Calculations on La₄Zr₂SiO₁₂ (space group #148) with DFT-r2SCAN (remark: doubtful: the cell and its end members may not have kept one structure) yield a mixing energy relative to La₄Zr₃O₁₂ and La₄Si₃O₁₂ in the R-3 structure of 18.36 meV per atom.
Calculations on a 2D sheet of Hf₂ZrTiS₈ (space group #10) (3-layer slab) with DFT-HSE06 yield an ionisation energy of 6.77 eV.
Calculations on Pb2ZrTiO6 (space group Imm2) with DFT-PBE yield a volume per atom of 13.9 Å³ per atom.
Calculations on the (11-20) surface plane of Cr₂SbTe (space group #187) (4.0 Å thick film) with DFT-PBEsol yield a magnetization M of 1.58 Bohr magnetons per atom.
With DFT-PBEsol, we obtain for the (0001) surface of TaGe2 (space group P6222) (6.7 Å film) a ⟨d_NN⟩ of 2.643 angstrom, a vertical distance between the film's topmost and bottommost nuclei of 4.809 angstrom and a shortest interatomic distance d_min of 2.561 angstrom.
Calculations on the (11-20) surface of Al2PAs (space group P3m1) (7.9 Å film) with DFT-HSE06 yield a calculated lowest direct bandgap of 2.453 eV.
Calculations on AlBPN (space group Pmc21) with DFT-PBEsol yield a conduction-band effective mass of 0.53 m_e.
With DFT-r2SCAN, we obtain for AgCuS (space group #62) a calculated largest energy gap near the Fermi level of 0.695 eV and a calculated E_gap (HOMO-LUMO) of 0.695 eV. Experiment gives AgCuS (room-temperature orthorhombic (beta), Cmc21) a band gap of 0.9 eV (optical diffuse reflectance).
Calculations on a 2D sheet of Janus SnSSe (space group #156) (1-layer-thick film) with r2SCAN+rVV10 yield a calculated E_gap of 1.30 eV. In experiments on SnSSe (alloy, P-3m1), the band gap is 1.59 eV (nanostructure, diffuse reflectance).
With DFT-PBEsol, we obtain for Li₃CrO₄ (space group #31) a calculated largest energy gap near the Fermi level of 2.739 eV and a calculated E_gap (HOMO-LUMO) of 0.000 eV.
With DFT-PBE, we obtain for a neutral Rb-site vacancy in NaCl-type RbBr (32 atoms per supercell) a maximum local spin moment of 0.116 μB.
Calculations on Zn₆Te₂SSe₃ (space group #5) with PBE0@PBE yield a calculated E_gap of 2.88 eV.
Calculations on Al-site Sn in AlNbO₄ (space group #60) (1/8 substitution) with DFT-r2SCAN yield a ΔE_sub of 5.69 eV.
With DFT-PBEsol, we obtain for L12 Fe3Ni (space group Pm-3m) a volume per atom of 10.5 Å³ per atom.
With DFT-r2SCAN, we obtain for SnSi₄Ge₄C (space group #8) (remark: doubtful: it includes the strain energy of another functional's geometry) a formation energy per atom of 0.20 eV atom⁻¹.
With DFT (LDA), we obtain for the (11-20) surface plane of Al₅PAs₃Sb (space group #160) (4.0 Å thick film) an electron affinity χ of 3.70 eV.
Calculations on Al-site Ge (next to 9 Al and 5 Ru) in Ru₂Al₃ (space group #139) (1/15 substitution) with optB88-vdW (remark: doubtful: it includes the strain energy of another functional's geometry) yield a ΔE_sub of 0.68 eV.
With DFT-PBEsol, we obtain for the (11-20) surface plane of Ga₃Al₂As₅ (space group #160) (4.0 Å thick film) an electron affinity χ of 3.76 eV.
Calculations on a neutral Ge-site vacancy in Ge₃Si₃N₈ (space group #174) (42 atoms per supercell) with DFT-r2SCAN yield a net spin magnetic moment per cell of 4 μB and a maximum local spin moment of 0.674 μB.
With HSE06@PBE, we obtain for the (11-20) surface of GaAlN2 (space group P3m1) (6.3 Å film) a calculated E_gap of 3.55 eV.
With DFT-HSE06, we obtain for Sb substituting for Se in a sheet of In2SeS (11.1% Sb) a net spin magnetic moment per cell of 1 μB and a maximum local spin moment of 0.264 μB.
Calculations on PbCdSTe (space group #8) with DFT-PBE yield a volume per atom of 27.7 Å³ per atom.
With DFT-PBE, we obtain for the (10-10) surface plane of AlIn₅N₆ (space group #157) (5.3 Å thick film) a calculated lowest direct bandgap of 0.288 eV.
With DFT (LDA), we obtain for neutral Ta on the Nb site in Ta₃Nb₂C₅ (space group #12) (30 atoms per supercell) a mean outward displacement of first-shell atoms from the defect site of -0.012 angstrom and a largest displacement magnitude among host-lattice atoms of 0.013 angstrom.
With HSE06@PBE, we obtain for a neutral Se-site vacancy (site 1 of 3) in a sheet of Sn₂PtS₃Se₃ (27 atoms per supercell) (remark: doubtful) an ionisation energy of 5.81 eV.
Calculations on Sn-site In (site 2 of 2) in SnGe₂ (space group #156) (1/8 substitution) with DFT-PBE (remark: doubtful: it includes the strain energy of another functional's geometry) yield a ΔE_sub of 0.24 eV.
With DFT-PBE, we obtain for InTiAs₂ (space group #156) a magnetization M of 0.21 Bohr magnetons per atom.
Calculations on HgAg₃ (space group #221) with DFT (LDA) yield a calculated E_gap of 0.00 eV.
With DFT-PBE, we obtain for Hg₄Te₃Se (space group #215) a calculated E_gap (HOMO-LUMO) of 0.000 eV.
With PET-MAD-S 1.6 (machine-learned potential), we obtain for a neutral Ga-on-Al antisite (site 3 of 3) in In2GaAl3N6 (space group Cm) (36-atom cell, from the pure elements) an E_f of 1.88 eV.
Calculations on neutral interstitial Li in perovskite KMgF₃ (space group #221) (40 atoms per supercell) with B3LYP (remark: doubtful) yield a net spin magnetic moment per cell of 0.484 μB and a maximum local spin moment of 0.007 μB.
With DFT-r2SCAN, we obtain for the (010) surface plane of W₂Mo (space group #65) (4.8 Å thick film) (remark: doubtful: it includes the strain energy of another functional's geometry) a surface energy of 4.16 J/m².